Computed values

Crystal; Symmetry; Case; Functional; Mean atomic volume [Å³ per atom]; measured
tetragonal MnFeAl₂; P4/mmm; -0.5% uniaxial strain along [100]; PBEsol; 12.1; -
rutile TaO₂; P4₂/mnm; -; PBEsol; 11.7; TaO2 (I41/a): volume = 11.31 Å³/atom (diffraction)
trigonal Sn₂Si₄CGe₅; P3m1; -; PBEsol; 21.6; -
HfNbN2; P-6m2; +1% uniaxial strain along [11-20]; SevenNet-0 (machine-learned potential); 11.3; -
orthorhombic InAg₃O₂; Cmme; -; r²SCAN+D4; 18.0; -
orthorhombic Nb₃Si₄As₂; C222; -; PBEsol; 14.9; -
purple gold (AuAl₂); -; +0.5% uniaxial strain along [111]; PBEsol; 18.1; unstrained AuAl2 (Fm-3m): volume = 18.00 Å³/atom (diffraction)
tetragonal Ba₂ZrTiO₆; P4/mmm; -; PBEsol; 13.6; -
cubic KH; Fm3̄m; -; PBE+D3; 22.4; volume = 23.15 Å³/atom (diffraction)
AgCu2Al; P3m1; at 5 GPa; EAM (force field); 13.9; -
cubic YGa₃N₄; Pm3̄m; -; r2SCAN; 11.1; -
CdZnSeTe; R3m; -; PBE; 29.7; -